Simulation summary

When half-Heusler CoSnTa (F-43m) is calculated with DFT (r2SCAN), the lattice constant a is 5.922 Å, the density is 11.47 g/cm³, the mean distance to the nearest neighbour is 2.564 Å and the shortest distance between two atoms is 2.564 Å. In experiments on it, a = 5.94 Å.

We ran DFT (r2SCAN) on Zr substituting for Sc (Zr_{Sc}) in GePt₅Sc₂ (Pbam) (1/8 substitution) and found that its lattice constant a is 5.668 Å, its lattice constant b is 11.36 Å, its lattice constant c is 3.991 Å, its mean distance from the doped site to its 12 nearest neighbours is 2.852 Å and its change in volume per atom is 0.579 %.

We ran DFT (r2SCAN) on Sn substituting for Bi (Sn_{Bi}) in AgBiSTe (P4/nmm) (1/8 substitution) and found that its lattice constant a is 4.631 Å, its lattice constant c is 9.714 Å, its mean distance from the doped site to its 4 nearest neighbours is 2.764 Å and its change in volume per atom is 0.756 %.

When V substituting for Nb in K2TaNbO6 (I4mm) (1 in 4) is calculated with DFT (r2SCAN), the lattice constant a is 5.642 Å, the lattice constant c is 8.002 Å, the mean distance from the doped site to its 6 nearest neighbours is 1.946 Å and the change in volume per atom is -0.910 %.

When Pb₄S₃Se (Fmm2) is calculated with DFT (r2SCAN), the lattice constant a is 8.534 Å, the lattice constant b is 12.03 Å and the lattice constant c is 8.591 Å.

When As substituting for Si (site 2 of 6) in Ge4Si3 (Imm2) (16.7% As) is calculated with DFT (r2SCAN), the lattice constant a is 3.983 Å, the lattice constant b is 3.983 Å, the lattice constant c is 38.69 Å, the mean distance from the doped site to its 4 nearest neighbours is 2.464 Å and the change in volume per atom is 1.721 %.

We ran DFT (r2SCAN) on Sb substituting for Bi (Sb_{Bi}) in trirutile Bi₂MgO₆ (1/8 substitution) and found that its lattice constant a is 4.821 Å, its lattice constant c is 9.700 Å, its mean distance from the doped site to its 6 nearest neighbours is 2.008 Å and its change in volume per atom is -1.522 %.

We ran DFT (r2SCAN) on Si substituting for N (Si_{N}) (site 2 of 4) in GaN₈ScY₆ (R-3m) (1/24 substitution) and found that its lattice constant a is 3.413 Å, its lattice constant c is 66.19 Å, its mean distance from the doped site to its 6 nearest neighbours is 2.646 Å and its change in volume per atom is 2.546 %.

When Bi substituting for Cd (Bi_{Cd}) in CdCu₂S₄Si (I-42m) (1/5 substitution) is calculated with hybrid DFT (HSE06), the lattice constant a is 5.570 Å, the lattice constant c is 10.17 Å, the mean distance from the doped site to its 4 nearest neighbours is 2.755 Å and the change in volume per atom is 1.481 %.

We ran DFT (r2SCAN) on Cl substituting for Te (Cl_{Te}) (site 3 of 3) in magnesium telluride (R3m) (1/12 substitution) and found that its lattice constant a is 4.566 Å, its lattice constant c is 33.34 Å, its mean distance from the doped site to its 4 nearest neighbours is 2.694 Å and its change in volume per atom is -1.089 %.

We ran HSE06+D3 on Br substituting for Cl (site 2 of 3) in La2H2Cl3I (P3m1) (1 in 12) and found that its lattice constant a is 4.080 Å, its lattice constant c is 13.97 Å, its mean distance from the doped site to its 6 nearest neighbours is 3.053 Å and its change in volume per atom is 0.778 %.

We ran DFT (r2SCAN) on Ta substituting for Mo in ZnMoO4 (P2/c) (1 in 4) and found that its lattice constant a is 4.670 Å, its lattice constant b is 5.729 Å, its lattice constant c is 4.912 Å, its mean distance from the doped site to its 4 nearest neighbours is 1.920 Å and its change in volume per atom is 0.487 %.

When FeKO₆Ti₂ (C2/c) is calculated with DFT (r2SCAN) (remark: not the ground state), the lattice constant a is 9.244 Å, the lattice constant b is 11.53 Å and the lattice constant c is 6.217 Å.

We ran DFT (r2SCAN) on Ni₂Y₃Zn (P4/mmm) and found that its lattice constant a is 3.432 Å, its lattice constant c is 10.30 Å, its density is 6.151 g/cm³, its mean distance to the nearest neighbour is 2.947 Å and its shortest distance between two atoms is 2.919 Å.

We ran r²SCAN+D3(BJ) on Se substituting for Te (site 1 of 4) in Pt5PdTe12 (C2/m) (1 in 24) and found that its lattice constant a is 6.896 Å, its lattice constant b is 11.95 Å, its lattice constant c is 11.47 Å, its mean distance from the doped site to its 3 nearest neighbours is 2.578 Å and its change in volume per atom is -0.845 %.

We ran DFT (r2SCAN) on Nb substituting for vanadium (Nb_{V}) (site 3 of 4) in silver metavanadate (P1) (1/8 substitution) and found that its lattice constant a is 3.584 Å, its lattice constant b is 8.061 Å, its lattice constant c is 9.206 Å, its mean distance from the doped site to its 4 nearest neighbours is 1.892 Å and its change in volume per atom is 1.501 %.

When Te substituting for Se (Te_{Se}) (site 2 of 5) in Cd₄S₃Se₅Zn₄ (P3m1) (1/15 substitution) is calculated with DFT (r2SCAN), the lattice constant a is 4.095 Å, the lattice constant c is 27.18 Å, the mean distance from the doped site to its 4 nearest neighbours is 2.758 Å and the change in volume per atom is 0.917 %.

When Fr₄HfTe₄ (I-42m) is calculated with DFT (r2SCAN), the lattice constant a is 7.880 Å, the lattice constant c is 15.63 Å, the density is 5.410 g/cm³, the mean distance to the nearest neighbour is 3.286 Å and the shortest distance between two atoms is 2.729 Å.

We ran DFT (PBEsol) on Ag₃F₇Si (Cm) and found that its lattice constant a is 8.635 Å, its lattice constant b is 7.079 Å and its lattice constant c is 5.797 Å.

We ran DFT (r2SCAN) on CaGeZn (P6₃/mmc) and found that its lattice constant a is 4.257 Å, its lattice constant c is 8.263 Å, its density is 4.561 g/cm³, its mean distance to the nearest neighbour is 2.709 Å and its shortest distance between two atoms is 2.458 Å.

When HfS₄Se₄Sn₃ (P3m1) is calculated with r²SCAN+D3(BJ), the lattice constant a is 3.727 Å and the lattice constant c is 24.44 Å.

We ran DFT (r2SCAN) on Te substituting for Se (Te_{Se}) (site 2 of 3) in a sheet of PtSSe (1/9 substitution) and found that its lattice constant a is 3.628 Å, its lattice constant b is 18.85 Å, its height between the outermost atoms is 3.065 Å, its mean distance from the doped site to its 3 nearest neighbours is 2.640 Å and its change in area per atom is 0.724 %.

When vanadium substituting for W in α-tungsten diphosphide (1/12 substitution) is calculated with DFT (r2SCAN), the lattice constant a is 8.484 Å, the lattice constant b is 3.186 Å, the lattice constant c is 7.435 Å, the mean distance from the doped site to its 11 nearest neighbours is 2.654 Å and the change in volume per atom is -0.523 %.

When Ag substituting for Hf (Ag_{Hf}) in rock salt hafnium monocarbide (Fm-3m) (1/16 substitution) is calculated with DFT (r2SCAN), the lattice constant a is 4.638 Å, the mean distance from the doped site to its 6 nearest neighbours is 2.404 Å and the change in volume per atom is 0.242 %.